Calculated properties

| compound | symmetry | system | method | remark | result | experiment |
|---|---|---|---|---|---|---|
| NiSb2VO6 | P2_1/c | - | r²SCAN | - | net magnetic moment μ 0.30 μ_B/atom | - |
| IrCo2Ni | P4/mmm | - | GGA-PBEsol | doubtful: it includes the strain energy of another functional's geometry | formation energy from the elements 0.09 eV per atom | - |
| PtNi3Ge4 | Cmmm | at 4 GPa | GGA-PBEsol | - | average DOS within approximately ±0.2 eV of the Fermi level 0.471 states/eV per atom | - |
| NaO3Cl | P2_1/m | - | GGA-PBEsol | - | atomic volume 13.9 Å³/atom | NaO3Cl (P21/c): volume 14.67 Å³/atom (diffraction) |